Ag5PS4Cl2 in Amm2
functional: GGA-PBEsol
lattice parameter a: 7.305 Å
b lattice parameter: 11.11 Å
lattice parameter c: 6.068 Å
crystallographic density Dx: 5.190 g cm⁻³
mean nearest-neighbor separation: 2.321 Å
experiment: a = 7.44, b = 11.17, c = 6.3 Å (single crystal, 296 K, single-crystal X-ray diffraction, on the paper's own axes)

WTiS4 in Imma, at 20 GPa
functional: r²SCAN
lattice parameter a: 6.264 Å
b lattice parameter: 6.539 Å
lattice parameter c: 9.002 Å
crystallographic density Dx: 6.484 g cm⁻³
mean nearest-neighbor separation: 2.348 Å
min. S–1NN distance: 2.347 Å

CoTiO2Br2, sheet, +1% uniaxial strain in its plane, at right angles to a shortest lattice vector
functional: GGA-PBEsol
lattice parameter a: 3.391 Å
b lattice parameter: 3.804 Å
mean nearest-neighbor separation: 2.135 Å
vertical distance between the top and bottom atoms: 5.379 Å
min. Br–1NN distance: 2.379 Å
maximum first-shell Br–neighbour separation r_max: 2.597 Å

SnWO5 in Pm
functional: GGA-PBEsol
lattice parameter a: 3.788 Å
b lattice parameter: 3.767 Å
lattice parameter c: 6.723 Å
crystallographic density Dx: 6.686 g cm⁻³
mean nearest-neighbor separation: 1.891 Å
β (conventional cell): 97.96 degrees

ordered Cd0.5Hg0.5Te in P3m1
functional: GGA-PBEsol
lattice parameter a: 4.596 Å
lattice parameter c: 7.533 Å
crystallographic density Dx: 6.847 g cm⁻³
mean nearest-neighbor separation: 2.816 Å

GePbCSn in P3m1, at 1 GPa
functional: rev-vdW-DF2
lattice parameter a: 3.610 Å
lattice parameter c: 16.05 Å
crystallographic density Dx: 7.527 g cm⁻³
mean nearest-neighbor separation: 2.448 Å
min. C–1NN distance: 2.148 Å
maximum first-shell C–neighbour separation r_max: 2.273 Å

half-Heusler TiCoAs in F-43m
functional: GGA-PBEsol
lattice parameter a: 5.538 Å
crystallographic density Dx: 7.107 g cm⁻³
mean nearest-neighbor separation: 2.398 Å
min. Co–1NN distance: 2.398 Å
maximum first-shell Co–neighbour separation r_max: 2.398 Å

RuCo3Si8 in C2/m, at 6 GPa
functional: GGA-PBEsol
lattice parameter a: 12.48 Å
b lattice parameter: 3.738 Å
lattice parameter c: 6.583 Å
crystallographic density Dx: 5.490 g cm⁻³
mean nearest-neighbor separation: 2.281 Å
min. Co–1NN distance: 2.257 Å

FePtNi2 in P-6m2, +1.2% axial strain in the [1-100] direction
functional: GGA-PBE
lattice parameter a: 2.657 Å
lattice parameter c: 8.362 Å
crystallographic density Dx: 12.06 g cm⁻³
mean nearest-neighbor separation: 2.515 Å
min. Fe–1NN distance: 2.479 Å
maximum first-shell Fe–neighbour separation r_max: 2.657 Å

NbMoC2 in Pmm2, -0.5% biaxial strain parallel to (001)
functional: r²SCAN
lattice parameter a: 2.832 Å
b lattice parameter: 2.969 Å
lattice parameter c: 5.180 Å
crystallographic density Dx: 8.115 g cm⁻³
mean nearest-neighbor separation: 2.207 Å
min. C–1NN distance: 2.184 Å

magnesium telluride in P6_3/mmc, at 2 GPa
functional: LDA
lattice parameter a: 4.753 Å
lattice parameter c: 5.965 Å
crystallographic density Dx: 4.322 g cm⁻³
mean nearest-neighbor separation: 2.744 Å
min. Mg–1NN distance: 2.744 Å
maximum first-shell Mg–neighbour separation r_max: 2.983 Å
experiment: MgTe (hexagonal, P63mc) at ambient pressure: density 3.86 g/cm³

TlMnTiF7 in Cmcm
functional: PBE+U
lattice parameter a: 6.557 Å
b lattice parameter: 10.95 Å
lattice parameter c: 8.169 Å

BaHfNi4Al6 in P6/mmm, -2.4% biaxial strain parallel to (0001)
functional: GGA-PBEsol
lattice parameter a: 5.145 Å
lattice parameter c: 8.053 Å
crystallographic density Dx: 6.408 g cm⁻³
mean nearest-neighbor separation: 2.553 Å
min. Al–1NN distance: 2.447 Å
maximum first-shell Al–neighbour separation r_max: 2.572 Å

HfSnO4 in P-4m2
functional: GGA-PBEsol
lattice parameter a: 3.558 Å
lattice parameter c: 5.299 Å
crystallographic density Dx: 8.940 g cm⁻³
mean nearest-neighbor separation: 2.038 Å

Eu4TlAl in F-43m
functional: PBE+U
lattice parameter a: 15.18 Å

Ti4HfCN4 in R3m, -1.5% biaxial strain parallel to (0001)
functional: LDA
lattice parameter a: 2.971 Å
lattice parameter c: 37.20 Å
crystallographic density Dx: 7.672 g cm⁻³
mean nearest-neighbor separation: 2.106 Å
min. C–1NN distance: 2.098 Å
maximum first-shell C–neighbour separation r_max: 2.101 Å

ordered BeIr2Ga0.5Al0.5 in R-3m
functional: r²SCAN
lattice parameter a: 4.118 Å
lattice parameter c: 20.19 Å
crystallographic density Dx: 14.85 g cm⁻³
mean nearest-neighbor separation: 2.495 Å
min. Al–1NN distance: 2.516 Å
maximum first-shell Al–neighbour separation r_max: 2.520 Å

ordered W0.25Mo0.75O3 in Pm, -2.4% biaxial strain parallel to (001)
functional: rVV10
lattice parameter a: 3.813 Å
b lattice parameter: 3.641 Å
lattice parameter c: 14.74 Å
crystallographic density Dx: 5.385 g cm⁻³
mean nearest-neighbor separation: 1.779 Å
min. W–1NN distance: 1.709 Å

NaCo2SbO4 in P4/nmm
functional: PBE+U
lattice parameter a: 7.212 Å
lattice parameter c: 4.748 Å

Zr5MnSb9 in P4/n
functional: GGA-PBE
lattice parameter a: 9.032 Å
lattice parameter c: 8.710 Å

ordered Ga0.125Al0.875As0.5Sb0.5 in Cm
functional: GGA-PBEsol
lattice parameter a: 28.39 Å
b lattice parameter: 4.179 Å
lattice parameter c: 7.223 Å
crystallographic density Dx: 4.187 g cm⁻³
mean nearest-neighbor separation: 2.517 Å
β (conventional cell): 104.6 degrees

Mn3SnC in Pm-3m, +1.2% biaxial strain in the (111) plane
functional: GGA-PBEsol
lattice parameter a: 3.860 Å
crystallographic density Dx: 8.533 g cm⁻³
mean nearest-neighbor separation: 2.086 Å
min. Mn–1NN distance: 1.930 Å
maximum first-shell Mn–neighbour separation r_max: 1.930 Å
lattice strain Δd/d0 of the (111) planes: -0.975 %
experiment: unstrained Mn3SnC (cubic antiperovskite, Pm-3m): a = 3.989 Å (powder, 300 K, x-ray diffraction)

PbCdS2O6 in Pm, +3% uniaxial strain along [001]
functional: GGA-PBEsol
lattice parameter a: 4.351 Å
b lattice parameter: 5.215 Å
lattice parameter c: 6.396 Å
crystallographic density Dx: 5.847 g cm⁻³
mean nearest-neighbor separation: 1.736 Å
maximum first-shell Cd–neighbour separation r_max: 2.482 Å

Ti2Nb3N5 in R-3m
functional: r²SCAN
lattice parameter a: 3.049 Å
lattice parameter c: 38.12 Å
crystallographic density Dx: 7.215 g cm⁻³
mean nearest-neighbor separation: 2.151 Å